Computed values

DFT-r2SCAN gives TaVGa (Imma) (+0.5% biaxial strain in the (100) plane) a lowest zone-center optical phonon frequency (negative if imaginary) of 108.6 cm-1.
DFT (LDA) gives BaMgH2O2At2 (Cm) a volume per atom of 22.2 Å^3/atom.
DFT-r2SCAN predicts that rhombohedral La2OCl (#166) has a calculated band gap of 0.00 eV.
optPBE-vdW gives tetragonal MgLaSn2 (#123) a bulk modulus K of 50 GPa.
SOGGA gives hexagonal aluminum diboride (AlB2) (#191) a lowest zone-center optical phonon frequency (negative if imaginary) of 314.3 cm-1.
vdW-DF-C09 gives rhombohedral ordered W0.5Mo0.5S2 (#160) a volume per atom of 17.4 Å^3/atom.
revPBE0 gives cubic ordered Rb0.5K0.5Cl (#225) a calculated band gap of 6.87 eV.
optB88-vdW predicts that zinc-blende magnesium selenide has a volume per atom of 27.1 Å^3/atom.
DD-PBE0 gives scheelite-type calcium molybdate (#88) a calculated band gap of 5.80 eV. As measured, it has a band gap of 3.79 eV (tetragonal scheelite, powder, UV-vis diffuse reflectance).
DFT-PBEsol predicts that tetragonal Pt3Zn (#139) has a volume per atom of 14.6 Å^3/atom. In the lab, Pt3Zn (Pm-3m) shows a volume of 14.75 Å³/atom (diffraction).
DFT-PBEsol predicts that orthorhombic ordered In0.25Al0.75P0.75As0.25 (#25) has an arithmetic mean of the Voigt and Reuss shear moduli of 40.20 GPa, an aggregate Young's modulus Y (VRH) of 102.9 GPa, a Hill-averaged Poisson ratio of 0.280, an empirically predicted hardness H_V of 6.071 GPa and a longitudinal sound speed in the polycrystalline material of 6.222 km s⁻¹.
MACE-MPA-0 (machine-learned potential) predicts that orthorhombic BaSrMgAs2 (#36) has a lowest zone-center optical phonon frequency (negative if imaginary) of 61.34 cm-1.
MACE-MPA-0 (machine-learned potential) predicts that HfPtPdCu (I-4m2) (+1.6% biaxial strain in the (001) plane) has an E_strain of 4.872 meV per atom and an avg. in-plane stress (+ = tension) of 2.971 GPa.
DFT-r2SCAN gives tetragonal YTaAs (#139) (+1.5% biaxial strain in the (001) plane) a volume per atom of 20.8 Å^3/atom.
DFT-HSE06 predicts that CdSe (P42/mnm) has a calculated band gap of 1.68 eV. Experiment gives CdSe (phase not stated) a band gap of 1.74 eV (bulk material).
MS2 gives trigonal Ti6N (#162) (+1.5% biaxial strain in the (0001) plane) a density of states within about 0.2 eV of the Fermi energy of 0.758 states/eV per atom.
DFT-PBEsol predicts that orthorhombic BaMg2O3 (#71) (at 8 GPa) has a volume per atom of 12.3 Å^3/atom.
DFT-r2SCAN gives monoclinic ordered Mg0.2Hg0.2Zn0.6S0.6Te0.4 (#8) (remark: without LO-TO splitting) a highest optical phonon frequency at Γ of 340 cm-1.
DFT-r2SCAN predicts that cubic AuS2 (#205) has a volume per atom of 19.6 Å^3/atom.
optB86b-vdW gives rhombohedral MgLa2HfO6 (#148) a calculated smallest direct gap of 4.500 eV.
DFT-r2SCAN gives stannite CZGSe (#121) (+2% biaxial strain in the (001) plane) a volume per atom of 22.1 Å^3/atom. When unstrained Cu2ZnGeSe4 (I-42m) is measured, the volume is 21.73 Å³/atom (diffraction).
PET-OMAD-S (machine-learned potential) gives Sc6Li2CdGa3 (Immm) a polycrystalline transverse sound velocity of 2.910 km s⁻¹ and a θ_D from elastic constants of 361.4 K.
DFT-r2SCAN predicts that Ba3Au2Hg2As4 (P-3m1) has a volume per atom of 27.7 Å^3/atom.
DFT (LDA) predicts that CaC2-III (C2/m) has a calculated band gap of 1.93 eV.